Compound & Symmetry & System & Functional & Compression modulus [GPa] & measured \\
\hline
Ti2WAl9 & P4/mmm & - & EAM (force field) & 76 & - \\
Ca & Fm-3m & at 8 GPa & WC & 41 & Ca (fcc, Fm-3m) at ambient pressure: bulk modulus = 17 GPa \\
B2 PtAl & Pm-3m & - & PBEsol & 203 & - \\
Ag & Fm-3m & - & GFN1-xTB (tight binding) & 112 & bulk modulus = 101 GPa \\
Co3Cu & Pmmm & - & MACE-MPA-0 (machine-learned potential) & 181 & - \\
zinc metasilicate ilmenite & - & - & rigid-ion Morse (force field) & 199 & bulk modulus = 216 GPa (ilmenite, static compression XRD) \\
Ti2LaBaO6 & Fm-3m, #225 & - & LDA & 207 & - \\
MgAl3B8 & C2/m & - & PET-OMat-S (machine-learned potential) & 183 & - \\
fcc ruthenium & - & - & SevenNet-l3i5 (machine-learned potential) & 318 & Ru (P63/mmc): bulk modulus = 320 GPa \\
Mo & Im-3m & - & EAM (force field) & 261 & bulk modulus = 272 GPa (body-centred cubic, XRD in diamond-anvil cell) \\
ordered Sn0.5Si0.5O2 & C2, #5 & - & SevenNet-0 (machine-learned potential) & 21 & - \\
hafnium germanate (HfGeO4) & P-42_1m, #113 & - & r2SCAN & 231 & HfGeO4 (I41/a): bulk modulus = 242 GPa (high-pressure angle-dispersive powder X-ray diffraction) \\
lead selenide (PbSe) & Fm-3m, #225 & same cell size and shape as PbS & PET-MAD-S 1.6 (machine-learned potential) & 73 & unstrained PbSe (Fm-3m): bulk modulus = 50 GPa \\
GaTlPAs & Pmm2, #25 & - & PBE & 55 & - \\
Zn2HgMg3O6 & Cm, #8 & - & MACE-MPA-0 (machine-learned potential) & 105 & - \\
Ga2InScO6 & R3, #146 & - & PBE & 177 & - \\